Relaxed structures from a DFT study of interstitial Cl in Ga2O3 (C2/m)

They can include metastable forms and reference structures, such as a clean host or a free molecule. Learned potentials proposed many of the starting structures, and made any amorphous part.

A periodic cell (ClGa64O96, charge +2, atomic moments summing to 0.9 μB), relaxed in r2SCAN:
161
Lattice="0 -12.1589 0 10.8679 0 5.6456 -2.7772 -6.0795 11.2817" pbc="T T T"
O -0.313 -10.632 1.382
O -0.325 -7.628 1.392
O -0.304 -4.568 1.379
O -0.297 -1.522 1.378
Ga 0.718 -9.127 1.596
Ga 0.676 -12.154 1.662
Ga 0.648 -6.102 1.677
Ga 0.676 -3.046 1.696
O 3.571 -10.643 2.177
O 3.579 -7.619 2.172
O 3.564 -4.571 2.171
O 3.56 -1.528 2.165
O 1.163 -12.161 3.43
O 1.235 -9.122 3.354
O 1.164 -6.077 3.426
O 1.178 -3.043 3.45
Ga 4.084 -10.644 3.933
Ga 4.102 -7.6 3.921
Ga 4.034 -4.557 3.949
Ga 4.035 -1.534 3.943
O 5.035 -12.18 4.234
O 5.062 -9.126 4.239
O 5.047 -6.064 4.226
O 5.038 -3.045 4.24
Ga 0.887 -10.633 4.521
Ga 6.963 -9.126 4.549
Ga 0.895 -7.601 4.515
Ga 0.809 -13.681 4.607
Ga 6.94 -12.173 4.564
Ga 6.942 -6.076 4.57
Ga 0.812 -4.563 4.611
Ga 6.953 -3.044 4.592
O 8.845 -9.129 5.228
O 2.761 -7.597 5.226
O 2.703 -13.668 5.264
O 8.831 -12.172 5.277
O 2.752 -10.617 5.263
O 8.824 -6.083 5.282
O 2.707 -4.565 5.269
O 8.832 -3.041 5.292
O 0.661 -9.109 5.827
O 6.783 -10.669 5.94
O 6.781 -7.584 5.941
O 0.658 -12.094 6.001
O 0.662 -6.13 5.973
O 6.786 -4.56 5.986
O 0.653 -3.037 5.987
O 6.784 -1.521 5.984
Ga -1.187 -9.118 6.122
Ga 2.575 -12.181 6.632
Ga 8.669 -10.673 6.593
Ga 2.725 -9.067 6.559
Ga 8.664 -7.586 6.593
Ga 2.577 -6.055 6.651
Ga 8.655 -4.561 6.691
Ga 2.537 -3.039 6.681
Ga 8.659 -1.528 6.69
O -1.667 -13.661 7.015
O 4.472 -12.149 7.006
O 4.556 -9.109 6.999
O 4.484 -6.075 6.997
O -1.658 -4.596 7.016
O 4.442 -3.034 6.998
Ga -0.695 -15.206 7.278
Ga 5.452 -13.683 7.288
Ga -0.7 -12.111 7.306
Ga 5.509 -10.65 7.299
Ga 5.514 -7.571 7.306
Ga -0.664 -6.137 7.296
Ga 5.453 -4.544 7.29
O 8.188 -9.13 7.675
O 2.179 -13.659 7.824
O 8.335 -12.135 7.849
O 2.372 -10.616 7.819
O 2.306 -7.594 7.772
O 8.335 -6.117 7.849
O 2.18 -4.565 7.827
O 8.316 -3.043 7.85
Cl 0.574 -9.578 8.318
O -0.188 -15.205 9.04
O 5.946 -13.688 9.054
O -0.286 -12.135 9.109
O 5.973 -10.623 9.085
O -0.698 -9.068 9.141
O 5.987 -7.614 9.087
O -0.213 -6.113 9.076
O 5.942 -4.561 9.058
Ga 8.6 -9.127 9.384
Ga 2.665 -13.693 9.595
Ga 8.791 -12.134 9.63
Ga 2.665 -7.591 9.583
Ga 8.784 -6.115 9.633
Ga 2.671 -4.567 9.596
Ga 8.799 -3.048 9.615
Ga 2.725 -10.66 9.686
O 3.664 -15.206 9.878
O 9.781 -13.663 9.911
O 3.687 -12.185 9.897
O 3.661 -9.109 9.904
O 3.67 -6.088 9.887
O 9.782 -4.588 9.907
O 9.734 -10.526 9.964
O 9.727 -7.725 9.978
Ga -0.549 -16.71 10.191
Ga 5.577 -15.205 10.217
Ga -0.562 -13.715 10.205
Ga 5.595 -12.181 10.215
Ga 5.552 -9.115 10.249
Ga 5.578 -6.07 10.22
Ga -0.735 -10.769 10.437
Ga -0.651 -7.5 10.354
O 1.326 -16.742 10.899
O 7.47 -15.208 10.918
O 1.322 -13.671 10.896
O 7.45 -12.167 10.924
O 1.272 -10.646 10.883
O 7.551 -9.122 10.944
O 1.281 -7.647 10.861
O 7.45 -6.086 10.934
O -0.72 -15.209 11.592
O 5.406 -13.691 11.608
O 5.387 -10.629 11.619
O -0.773 -9.147 11.647
O 5.394 -7.62 11.624
O 5.404 -4.566 11.609
O -0.76 -12.224 11.689
O -0.743 -6.055 11.657
Ga 1.168 -15.211 12.293
Ga 7.294 -13.699 12.302
Ga 1.168 -12.185 12.325
Ga 1.148 -9.129 12.299
Ga 1.168 -6.076 12.317
Ga 7.3 -4.561 12.304
Ga 7.206 -10.687 12.373
Ga 7.218 -7.562 12.382
O 3.069 -15.209 12.626
O 3.071 -12.164 12.62
O 9.106 -10.633 12.64
O 3.051 -9.133 12.624
O 3.065 -6.094 12.622
O 9.135 -7.62 12.671
Ga 4.072 -16.73 12.913
Ga 4.075 -13.689 12.912
Ga 4.051 -10.643 12.946
Ga 4.046 -7.617 12.934
O 6.937 -15.21 13.459
O 6.876 -12.206 13.484
O 6.869 -9.124 13.482
O 6.884 -6.05 13.493
O 4.532 -16.736 14.685
O 4.532 -13.675 14.687
O 4.547 -10.637 14.708
O 4.534 -7.613 14.702
Ga 7.412 -15.214 15.222
Ga 7.355 -12.207 15.245
Ga 7.371 -9.127 15.247
Ga 7.375 -6.064 15.252
O 8.405 -16.728 15.55
O 8.391 -13.695 15.558
O 8.305 -10.68 15.591
O 8.34 -7.59 15.584

A periodic cell (ClGa32O48, charge +3), relaxed in r2SCAN with forces of up to 0.35 eV/Å left:
81
Lattice="7.5168 1.5199 -5.6385 -6.1282 7.5993 -0.0024 4.7396 7.5993 5.6432" pbc="T T T"
O 3.426 6.1 -5.351
Ga 5.289 3.019 -4.64
Ga 5.261 6.063 -4.619
O 7.179 2.99 -4.323
O 1.081 7.568 -4.307
Ga 2.091 6.051 -4.053
Ga 2.062 9.079 -3.972
O 4.888 4.535 -3.494
O 4.935 7.55 -3.453
O 4.907 1.536 -3.433
O 4.69 10.012 -2.926
Cl 4.359 11.475 -2.752
O 2.742 11.842 -2.514
O 2.512 6.088 -2.263
O 8.779 7.543 -2.235
O 2.416 9.108 -2.175
O 2.727 3.065 -2.059
Ga 5.451 4.634 -1.764
Ga -0.698 6.081 -1.705
Ga 5.437 7.672 -1.689
Ga -0.733 9.136 -1.662
O 6.498 6.116 -1.485
O 0.304 4.564 -1.403
O 0.248 10.686 -1.393
O 6.515 12.141 -1.409
O 0.242 7.612 -1.347
O 6.554 9.095 -1.34
Ga 2.187 4.646 -1.051
Ga 2.174 7.58 -1.058
Ga 8.444 9.096 -1.134
Ga 2.219 1.525 -0.985
Ga 8.317 6.202 -0.927
Ga 2.092 10.519 -0.923
Ga 5.945 10.614 -0.508
O 4.136 4.727 -0.439
O -2.043 6.077 -0.403
O 4.097 7.662 -0.371
O 10.239 9.127 -0.358
O 4.101 13.608 -0.424
O -2.005 9.163 -0.205
O 4.087 10.619 -0.249
O 2.006 12.159 0.219
O 2.077 3.113 0.327
O 2.036 6.114 0.345
O 8.094 10.647 0.313
O -4.083 7.648 0.381
O 8.215 7.618 0.38
O 1.977 9.1 0.395
Ga -2.078 10.893 0.774
Ga 3.968 6.205 1.028
Ga -2.189 7.476 0.962
Ga 3.892 12.152 1.049
Ga 3.857 9.156 1.1
Ga 3.938 15.212 1.066
Ga 0.563 3.026 1.349
O 5.888 6.171 1.308
O 5.897 9.283 1.306
O 5.899 12.042 1.271
O -0.334 4.576 1.357
O -0.349 7.593 1.45
O -0.305 10.676 1.387
Ga 0.703 12.223 1.611
Ga 0.7 6.079 1.655
Ga 6.845 7.699 1.656
Ga 0.638 9.122 1.702
Ga 7.052 10.668 1.87
O 3.684 4.655 2.154
O 3.618 7.66 2.225
O 3.483 10.68 2.222
O 3.584 13.663 2.162
O 1.259 9.13 3.417
O 1.219 12.215 3.361
O 1.199 15.272 3.433
Ga 4.087 7.639 4
Ga 4.029 10.659 3.952
Ga -2.004 12.178 3.967
O 5.076 9.175 4.255
O -1.055 13.715 4.256
Ga 0.902 10.698 4.498
Ga 0.832 13.704 4.536
O 2.714 10.639 5.277

A periodic cell (ClGa64O96, charge +3), relaxed in r2SCAN with forces of up to 0.14 eV/Å left:
161
Lattice="0 -12.1589 0 10.8679 0 5.6456 -2.7772 -6.0795 11.2817" pbc="T T T"
Ga 0.558 -9.141 1.31
O -0.328 -7.593 1.421
O -0.293 -4.589 1.404
O -0.312 -1.544 1.376
Ga 0.679 -12.199 1.676
Ga 0.726 -6.09 1.688
Ga 0.693 -3.062 1.655
O 3.64 -7.538 2.181
O 3.532 -4.539 2.231
O 3.568 -1.551 2.192
O 3.316 -11.286 2.709
Cl 2.972 -9.815 2.874
O 1.364 -9.459 3.096
O 1.191 -3.051 3.427
O 1.045 -12.188 3.478
O 1.192 -6.121 3.47
Ga 4.113 -7.577 3.994
Ga 4.053 -4.518 3.992
Ga 4.037 -1.454 3.969
O 5.153 -12.176 4.294
O 5.115 -9.129 4.266
O 5.051 -6.044 4.277
O 5.035 -2.993 4.263
Ga 7.043 -12.21 4.533
Ga 0.803 -13.725 4.601
Ga 7.027 -9.074 4.55
Ga 6.956 -6.048 4.616
Ga 0.836 -4.544 4.588
Ga 6.943 -3.038 4.613
Ga 0.709 -10.777 4.728
Ga 0.778 -7.481 4.758
Ga 4.546 -10.67 5.124
O 2.695 -7.668 5.238
O 2.707 -13.633 5.289
O 8.839 -12.146 5.293
O 8.851 -9.123 5.302
O 8.829 -6.081 5.317
O 2.714 -4.564 5.304
O 8.837 -3.041 5.314
O 2.696 -10.659 5.399
O 0.623 -9.134 5.896
O 6.688 -10.627 5.985
O 6.771 -7.596 5.991
O 6.774 -4.555 6.007
O 0.67 -3.037 5.996
O 6.798 -1.528 5.997
O 0.61 -12.186 6.053
O 0.666 -6.052 6.055
Ga 8.631 -10.661 6.669
Ga 2.5 -9.136 6.724
Ga 8.619 -7.583 6.71
Ga 2.565 -6.044 6.718
Ga 8.662 -4.564 6.71
Ga 2.559 -3.03 6.676
Ga 8.65 -1.549 6.714
Ga 2.482 -12.154 6.752
O 4.498 -12.029 6.943
O 4.492 -9.227 6.933
O 10.524 -10.695 6.977
O -1.685 -10.618 6.975
O -1.653 -7.565 6.986
O 4.451 -6.094 7.013
O -1.687 -4.534 7.039
O 4.45 -3.014 7.024
O -1.696 -13.698 7.054
Ga -0.66 -15.192 7.308
Ga 5.448 -13.641 7.278
Ga -0.759 -12.155 7.325
Ga -0.709 -9.104 7.29
Ga 5.439 -7.624 7.294
Ga -0.7 -6.042 7.348
Ga 5.441 -4.551 7.305
Ga 5.617 -10.623 7.53
O 2.21 -13.673 7.843
O 8.249 -12.161 7.845
O 8.255 -9.141 7.835
O 2.198 -7.606 7.819
O 2.116 -10.624 7.893
O 8.286 -6.085 7.874
O 2.191 -4.538 7.874
O 8.295 -3.059 7.874
O -0.159 -15.183 9.079
O 5.866 -13.645 9.07
O -0.229 -12.116 9.071
O -0.208 -9.102 9.052
O 5.876 -7.617 9.074
O -0.173 -6.057 9.108
O 5.884 -4.556 9.081
O 6.042 -10.618 9.236
Ga 2.742 -13.636 9.581
Ga 8.754 -12.181 9.616
Ga 8.731 -9.125 9.615
Ga 2.667 -7.602 9.6
Ga 8.798 -6.1 9.633
Ga 2.66 -4.547 9.646
Ga 8.784 -3.069 9.64
Ga 2.635 -10.617 9.652
O 9.755 -13.695 9.936
O 3.693 -12.102 9.868
O 9.758 -10.634 9.861
O 3.666 -9.116 9.874
O 9.827 -7.644 9.854
O 3.624 -6.076 9.939
O 9.797 -4.583 9.939
O 3.631 -15.184 9.977
Ga -0.564 -16.7 10.222
Ga 5.563 -15.194 10.229
Ga -0.589 -13.625 10.171
Ga -0.595 -10.609 10.233
Ga -0.587 -7.605 10.221
Ga 5.555 -6.073 10.233
Ga 5.571 -12.166 10.316
Ga 5.55 -9.08 10.327
O 1.348 -13.56 10.832
O 7.432 -15.203 10.93
O 1.295 -10.613 10.942
O 1.312 -7.61 10.894
O 7.45 -6.083 10.925
O 7.459 -12.172 10.964
O 7.454 -9.075 10.962
O 1.335 -16.678 11.051
O -0.695 -15.151 11.573
O 5.376 -13.676 11.64
O -0.74 -12.168 11.641
O -0.75 -9.104 11.623
O 5.376 -7.571 11.648
O 5.371 -4.563 11.636
O 5.394 -10.621 11.682
O -0.733 -6.034 11.666
Ga 1.275 -14.969 12.063
Ga 1.168 -6.192 12.24
Ga 7.276 -13.676 12.335
Ga 1.145 -12.073 12.332
Ga 1.137 -9.134 12.341
Ga 7.283 -7.577 12.346
Ga 7.269 -4.551 12.316
Ga 7.268 -10.625 12.361
O 3.06 -12.133 12.634
O 3.051 -9.113 12.635
O 3.028 -15.191 12.728
O 3.016 -6.057 12.713
Ga 4.034 -7.591 12.946
Ga 4.066 -16.714 12.965
Ga 4.056 -13.648 12.952
Ga 4.055 -10.619 12.977
O 6.874 -15.193 13.47
O 6.93 -12.155 13.503
O 6.94 -9.094 13.499
O 6.936 -6.057 13.493
O 4.596 -16.709 14.723
O 4.554 -13.634 14.711
O 4.54 -10.624 14.738
O 4.588 -7.635 14.692
Ga 7.369 -15.184 15.216
Ga 7.373 -12.142 15.283
Ga 7.377 -9.095 15.278
Ga 7.405 -6.048 15.266
O 8.398 -16.678 15.57
O 8.368 -13.677 15.582
O 8.378 -10.622 15.556
O 8.391 -7.572 15.551

A periodic cell (ClGa32O48, charge +3), relaxed in r2SCAN with forces of up to 0.32 eV/Å left:
81
Lattice="7.5168 1.5199 -5.6385 -6.1282 7.5993 -0.0024 4.7396 7.5993 5.6432" pbc="T T T"
O 3.402 6.108 -5.325
Ga 5.267 3.031 -4.652
Ga 5.238 6.072 -4.604
O 7.162 3.019 -4.313
O 1.034 7.547 -4.295
Ga 1.987 9.071 -4.099
Ga 2.061 6.036 -4.033
O 4.866 1.525 -3.486
O 4.847 4.54 -3.482
O 4.942 7.651 -3.479
Cl 3.931 10.617 -2.796
O 2.533 12.071 -2.269
O 2.513 6.073 -2.248
O 8.729 7.556 -2.234
O 2.45 9.147 -2.247
O 2.67 3.042 -2.061
Ga 5.388 4.596 -1.741
Ga -0.665 6.065 -1.712
Ga 5.426 7.644 -1.694
Ga -0.751 9.113 -1.734
O 6.44 6.084 -1.469
O 0.304 4.535 -1.399
O 0.289 7.619 -1.41
O 6.46 9.132 -1.398
O 0.223 10.653 -1.441
O 6.445 12.133 -1.384
Ga 8.369 9.089 -1.117
Ga 2.174 1.498 -1.003
Ga 2.181 4.601 -1.023
Ga 8.313 6.123 -1.002
Ga 2.191 7.555 -1.035
Ga 2.008 10.615 -0.84
Ga 5.868 10.627 -0.499
O 4.095 4.641 -0.399
O -2.044 6.038 -0.446
O 4.068 7.646 -0.39
O 10.199 9.122 -0.371
O 4.061 13.618 -0.379
O -2.026 9.095 -0.348
O 4.027 10.634 -0.171
O 2.031 6.076 0.346
O 8.151 7.595 0.329
O 8.045 10.635 0.313
O 1.966 12.181 0.315
O 2.056 3.029 0.393
O -4.082 7.606 0.357
O 1.969 9.092 0.351
Ga -2.114 7.461 0.829
Ga -2.112 10.766 0.841
Ga 3.925 6.113 1.041
Ga 3.882 15.186 1.012
Ga 3.837 9.138 1.128
Ga 3.845 12.143 1.113
O -0.357 4.571 1.341
O 5.822 6.149 1.319
O -0.293 7.575 1.338
O 5.86 9.259 1.288
O -0.267 10.662 1.287
O 5.859 12.038 1.3
Ga 0.589 3.043 1.532
Ga 6.81 7.669 1.63
Ga 0.697 6.052 1.653
Ga 0.639 9.117 1.696
Ga 0.643 12.22 1.652
Ga 7.003 10.651 1.869
O 3.613 4.531 2.16
O 3.561 7.608 2.201
O -2.186 9.176 2.206
O 3.546 13.674 2.182
O 3.45 10.648 2.276
O 1.204 9.117 3.423
O 1.163 12.182 3.392
O 1.129 15.233 3.41
Ga 4.036 7.591 3.974
Ga 4.008 10.629 4.006
Ga -2.103 12.111 3.957
O 5.032 9.122 4.253
O -1.125 13.658 4.251
Ga 0.837 10.675 4.528
Ga 0.777 13.68 4.531
O 2.663 10.628 5.293

A periodic cell (ClGa32O48, charge +2, atomic moments summing to 0.9 μB), relaxed in r2SCAN with forces of up to 0.19 eV/Å left:
81
Lattice="7.5168 1.5199 -5.6385 -6.1282 7.5993 -0.0024 4.7396 7.5993 5.6432" pbc="T T T"
O 3.413 6.054 -5.295
Ga 5.386 5.933 -4.797
Ga 5.259 3.02 -4.606
O 7.174 3.025 -4.318
O 1.075 7.571 -4.33
Ga 8.211 4.517 -4.003
Ga 2.038 6.031 -4.024
Ga 2.028 9.109 -4.009
O 5.155 7.586 -3.767
O 4.851 1.475 -3.498
O 4.935 4.586 -3.48
Cl 4.463 7.601 -2.364
O 2.515 3.032 -2.253
O 2.62 12.083 -2.258
O 2.355 6.099 -2.208
O 8.751 7.578 -2.234
O 2.356 9.071 -2.198
Ga -0.763 6.051 -1.762
Ga 5.404 4.648 -1.696
Ga -0.755 9.18 -1.745
Ga 5.416 10.541 -1.697
O 0.249 4.551 -1.402
O 6.518 6.084 -1.365
O 0.129 7.611 -1.4
O 6.512 9.083 -1.364
O 0.248 10.687 -1.442
O 6.399 12.095 -1.412
Ga 8.418 6.005 -1.151
Ga 2.162 4.552 -1.067
Ga 8.41 9.153 -1.149
Ga 2.156 10.622 -1.056
Ga 2.17 1.572 -1.008
Ga 1.961 7.584 -0.983
O 4.058 4.637 -0.384
O -2.04 6.027 -0.416
Ga 6.026 7.582 -0.362
O 10.212 9.084 -0.37
O -2.046 9.213 -0.39
O 4.079 10.546 -0.384
O 4.1 13.661 -0.394
O 4.108 7.588 -0.199
O 2.028 3.054 0.331
O 1.962 6.095 0.342
O 8.072 7.58 0.312
O 1.973 9.099 0.327
O 8.165 10.644 0.309
O 2.047 12.117 0.308
O -4.095 7.592 0.395
Ga -2.141 7.723 0.847
Ga -2.202 10.673 1.027
Ga 3.91 12.118 0.987
Ga 3.943 15.172 0.967
Ga 3.819 6.086 1.089
Ga 3.836 9.097 1.077
O 5.912 6.232 1.306
O -0.3 7.619 1.341
O 5.909 8.966 1.306
O -0.303 10.701 1.328
O 5.8 12.107 1.331
O -0.29 4.518 1.357
Ga 0.649 9.163 1.637
Ga 6.819 10.593 1.599
Ga 0.707 12.215 1.612
Ga 0.635 6.071 1.674
Ga 7.106 7.605 1.912
O 3.482 13.672 2.118
O 3.575 4.569 2.19
O 3.495 7.596 2.243
O -2.535 9.1 2.157
O 3.569 10.616 2.167
O 1.206 9.145 3.374
O 1.132 12.175 3.401
O 1.293 15.203 3.624
Ga 4.05 10.609 3.929
Ga 4.047 7.571 3.983
Ga -2.057 12.12 3.955
O 5.046 9.092 4.22
O -1.076 13.659 4.224
Ga 0.776 10.627 4.531
Ga 0.793 13.635 4.66
O 2.69 10.579 5.206

A periodic cell (ClGa64O96, charge +2, atomic moments summing to 0.9 μB), relaxed in r2SCAN:
161
Lattice="0 -12.1589 0 10.8679 0 5.6456 -2.7772 -6.0795 11.2817" pbc="T T T"
O -0.296 -10.631 1.381
O -0.306 -7.611 1.399
O -0.332 -4.554 1.394
O -0.305 -1.498 1.395
Ga 0.703 -12.146 1.667
Ga 0.709 -9.118 1.671
Ga 0.641 -6.076 1.699
Ga 0.642 -3.034 1.697
O 3.572 -10.63 2.163
O 3.584 -7.589 2.199
O 3.585 -1.514 2.199
O 3.503 -4.551 2.288
O 1.174 -12.168 3.441
O 1.176 -9.103 3.447
O 1.161 -6.065 3.451
O 1.16 -3.045 3.451
Ga 4.07 -10.635 3.917
Ga 4.075 -7.58 3.96
Ga 4.018 -4.554 4.045
Ga 4.076 -1.527 3.96
O 5.039 -12.158 4.264
O 5.037 -9.109 4.262
O 5.055 -6.056 4.254
O 5.055 -3.052 4.256
Ga 0.786 -13.69 4.58
Ga 6.948 -12.148 4.592
Ga 0.826 -10.64 4.587
Ga 6.947 -9.117 4.592
Ga 0.787 -7.578 4.584
Ga 0.794 -4.555 4.616
Ga 6.927 -6.104 4.712
Ga 6.928 -3.002 4.71
O 2.711 -13.727 5.236
O 2.731 -10.642 5.206
O 2.713 -7.54 5.239
O 8.818 -12.15 5.298
O 8.817 -9.114 5.298
O 2.676 -4.555 5.327
O 8.813 -6.107 5.355
O 8.812 -3 5.354
O 0.667 -12.145 6.008
O 6.769 -10.633 5.991
O 0.671 -9.119 6.012
O 6.764 -7.61 6.011
O 0.635 -6.089 6.015
O 0.636 -3.02 6.013
O 6.765 -1.499 6.011
O 6.751 -4.556 6.071
Ga 2.629 -12.275 6.495
Ga 2.625 -8.989 6.5
Ga 8.656 -10.632 6.689
Ga 8.659 -7.605 6.723
Ga 2.506 -6.057 6.723
Ga 8.635 -4.555 6.741
Ga 2.507 -3.051 6.723
Ga 8.659 -1.504 6.722
O -1.715 -13.677 7.023
O 4.472 -12.166 7.015
O -1.687 -10.633 7.001
O 4.47 -9.104 7.011
O -1.716 -7.59 7.025
O 4.42 -6.074 7.015
O -1.705 -4.554 7.038
O 4.42 -3.037 7.016
Ga -0.709 -15.194 7.312
Ga 5.442 -13.698 7.315
Ga -0.713 -12.169 7.279
Ga 5.455 -10.634 7.314
Ga -0.714 -9.099 7.278
Ga 5.44 -7.574 7.314
Ga -0.71 -6.072 7.313
Ga 5.405 -4.557 7.352
O 2.393 -10.633 7.526
O 2.191 -13.626 7.83
O 2.196 -7.639 7.834
O 8.29 -12.142 7.859
O 8.288 -9.124 7.86
O 8.29 -6.085 7.881
O 2.144 -4.554 7.876
O 8.288 -3.024 7.88
Cl 1.701 -10.627 8.933
O -0.22 -15.175 9.083
O 5.959 -13.72 9.068
O -0.402 -12.121 9.108
O 5.974 -10.634 9.079
O -0.401 -9.148 9.108
O 5.954 -7.551 9.068
O -0.221 -6.093 9.083
O 5.885 -4.555 9.112
Ga 2.653 -13.602 9.613
Ga 8.793 -12.147 9.62
Ga 8.792 -9.12 9.62
Ga 2.657 -7.67 9.618
Ga 2.664 -4.556 9.634
Ga 8.751 -6.071 9.652
Ga 8.748 -3.036 9.651
O 3.621 -15.16 9.897
O 9.757 -13.676 9.933
O 3.744 -12.141 9.948
O 9.788 -10.633 9.924
O 9.758 -7.592 9.935
O 3.623 -6.11 9.9
O 9.758 -4.553 9.936
O 3.743 -9.133 9.954
Ga -0.57 -16.713 10.225
Ga 5.649 -12.205 10.174
Ga 5.647 -9.066 10.177
Ga 5.528 -15.203 10.264
Ga -0.613 -13.682 10.254
Ga -0.814 -10.635 10.324
Ga -0.612 -7.586 10.256
Ga 5.53 -6.067 10.264
O 1.313 -16.712 10.919
O 1.305 -13.598 10.924
O 7.452 -12.137 10.941
Ga 3.25 -10.641 10.933
O 7.451 -9.131 10.943
O 1.306 -7.665 10.924
O 7.423 -15.199 10.959
O 7.423 -6.069 10.957
O 1.344 -10.632 11.121
O -0.738 -15.175 11.635
O 5.39 -13.678 11.636
O 5.293 -10.633 11.635
O 5.389 -7.589 11.638
O -0.739 -6.089 11.634
O 5.357 -4.553 11.648
O -0.799 -12.127 11.66
O -0.797 -9.137 11.659
Ga 1.155 -15.184 12.291
Ga 7.248 -13.691 12.348
Ga 7.301 -10.635 12.313
Ga 7.247 -7.578 12.348
Ga 1.154 -6.077 12.294
Ga 7.251 -4.555 12.349
Ga 1.062 -12.138 12.4
Ga 1.068 -9.123 12.399
O 3.134 -12.008 12.623
O 3.131 -9.248 12.628
O 3.051 -15.16 12.652
O 3.052 -6.096 12.653
Ga 4.027 -16.707 12.947
Ga 4.053 -13.637 12.936
Ga 4.051 -7.621 12.936
Ga 4.304 -10.624 13.233
O 6.887 -15.197 13.511
O 6.835 -12.134 13.473
O 6.832 -9.135 13.474
O 6.886 -6.071 13.511
O 4.509 -16.711 14.713
O 4.497 -13.639 14.722
O 4.497 -7.626 14.722
O 4.665 -10.632 14.942
Ga 7.377 -15.205 15.279
Ga 7.29 -12.183 15.26
Ga 7.291 -9.085 15.261
Ga 7.376 -6.062 15.278
O 8.391 -16.713 15.563
O 8.345 -13.666 15.559
O 8.225 -10.634 15.566
O 8.346 -7.601 15.556

A periodic cell (ClGa64O96, charge +2, atomic moments summing to 0.9 μB), relaxed in r2SCAN:
161
Lattice="0 -12.1589 0 10.8679 0 5.6456 -2.7772 -6.0795 11.2817" pbc="T T T"
Ga 0.14 -12.135 0.383
O -0.275 -7.625 1.383
O -0.266 -4.519 1.381
Ga 0.689 -6.074 1.645
Ga 0.687 -9.182 1.673
Ga 0.713 -2.964 1.659
O 3.747 -10.703 2.183
O 3.572 -7.635 2.195
O 3.572 -4.561 2.197
O 3.76 -1.527 2.151
Cl 1.716 -11.973 2.416
O 1.206 -6.08 3.403
O 1.166 -2.996 3.444
O 1.141 -9.164 3.46
O 0.86 -12.136 3.719
Ga 4.076 -10.641 4.032
Ga 4.058 -7.606 3.966
Ga 4.064 -4.568 3.966
Ga 4.063 -1.549 3.971
O 5.056 -6.089 4.243
O 5.043 -12.178 4.277
O 5.065 -9.126 4.252
O 5.069 -3.052 4.261
Ga 6.927 -12.172 4.617
Ga 6.972 -9.109 4.578
Ga 0.837 -7.58 4.558
Ga 6.968 -6.085 4.579
Ga 0.846 -4.576 4.555
Ga 6.974 -3.061 4.586
Ga 0.742 -13.797 4.762
Ga 0.688 -10.513 4.801
O 2.679 -13.662 5.248
O 8.936 -12.173 5.3
O 2.669 -10.656 5.263
O 8.826 -9.116 5.287
O 2.712 -7.619 5.263
O 8.861 -6.084 5.28
O 2.717 -4.546 5.265
O 8.842 -3.044 5.296
O 6.766 -10.663 5.986
O 6.792 -7.597 5.966
O 0.674 -6.08 5.952
O 6.799 -4.566 5.974
O 0.643 -3.09 6.033
O 6.781 -1.509 5.99
O 0.617 -12.149 6.07
O 0.635 -9.062 6.051
Ga 2.527 -12.157 6.685
Ga 2.562 -9.106 6.695
Ga 8.686 -7.589 6.661
Ga 2.558 -6.08 6.66
Ga 8.693 -4.564 6.667
Ga 2.564 -3.058 6.689
Ga 8.604 -1.562 6.748
Ga 8.568 -10.591 6.753
O -1.689 -13.692 7.026
O 4.433 -12.164 6.998
O -1.693 -10.643 7.024
O 10.461 -10.634 6.975
O 4.461 -9.123 6.985
O -1.71 -7.585 7.027
O 4.462 -6.084 6.99
O -1.702 -4.582 7.028
O 4.46 -3.043 6.991
O 10.52 -1.476 7.007
Ga -0.668 -6.086 7.233
Ga -0.719 -15.218 7.314
Ga 5.434 -13.675 7.302
Ga 5.426 -10.651 7.311
Ga -0.735 -9.112 7.322
Ga 5.468 -7.603 7.276
Ga 5.467 -4.565 7.275
Ga -0.721 -12.167 7.362
O 2.176 -13.693 7.824
O 2.181 -10.629 7.834
O 2.193 -7.591 7.821
O 8.333 -6.076 7.817
O 2.19 -4.571 7.828
O 8.253 -12.161 7.852
O 8.247 -9.069 7.853
O 8.284 -3.074 7.86
O 5.927 -7.615 9.047
O -0.149 -6.094 8.99
O 5.927 -4.553 9.047
O -0.229 -15.211 9.08
O 5.928 -13.675 9.067
O -0.217 -12.172 9.115
O 5.931 -10.656 9.07
O -0.231 -9.132 9.076
Ga 2.643 -13.68 9.6
Ga 8.767 -12.157 9.618
Ga 2.648 -10.654 9.61
Ga 8.752 -9.083 9.608
Ga 2.716 -7.607 9.57
Ga 8.81 -6.073 9.578
Ga 2.709 -4.564 9.582
Ga 8.782 -3.057 9.618
O 3.653 -15.187 9.887
O 9.751 -13.687 9.935
O 3.647 -12.169 9.896
O 9.714 -10.608 9.935
O 3.66 -9.144 9.876
O 9.79 -7.595 9.912
O 3.682 -6.084 9.887
O 9.8 -4.559 9.914
Ga -0.482 -16.743 10.155
Ga 5.559 -15.194 10.206
Ga 5.564 -12.169 10.239
Ga 5.556 -9.135 10.211
Ga -0.491 -7.604 10.161
Ga 5.582 -6.085 10.189
Ga -0.583 -13.695 10.268
Ga -0.578 -10.646 10.265
O 1.376 -16.759 10.912
O 7.454 -15.19 10.918
O 1.313 -13.708 10.921
O 7.447 -12.172 10.939
O 1.316 -10.639 10.925
O 7.442 -9.134 10.922
O 1.376 -7.6 10.882
O 7.464 -6.081 10.861
O -0.743 -6.077 11.445
O -0.732 -15.282 11.646
O 5.395 -13.693 11.631
O -0.736 -12.171 11.642
O 5.403 -10.656 11.629
O -0.725 -9.063 11.628
O 5.401 -7.636 11.578
O 5.404 -4.535 11.576
Ga 7.282 -7.635 12.225
Ga 1.385 -6.133 12.224
Ga 7.29 -4.537 12.221
Ga 1.178 -15.198 12.291
Ga 7.268 -13.684 12.338
Ga 1.147 -12.172 12.336
Ga 7.27 -10.653 12.336
Ga 1.198 -9.148 12.307
O 3.052 -12.178 12.645
O 3.11 -9.14 12.642
O 3.21 -6.097 12.646
O 3.08 -15.235 12.66
Ga 4.055 -13.693 12.929
Ga 4.073 -10.673 12.936
Ga 4.152 -16.714 12.952
Ga 4.144 -7.649 12.953
O 6.782 -6.085 13.283
O 6.944 -15.242 13.49
O 6.928 -12.17 13.498
O 6.945 -9.096 13.492
O 4.602 -16.749 14.739
O 4.548 -13.684 14.695
O 4.56 -10.651 14.704
O 4.61 -7.591 14.737
Ga 7.16 -6.103 14.992
Ga 7.39 -15.245 15.275
Ga 7.414 -12.175 15.263
Ga 7.398 -9.101 15.275
O 8.32 -16.87 15.594
O 8.39 -13.721 15.558
O 8.392 -10.629 15.555
O 8.327 -7.479 15.594
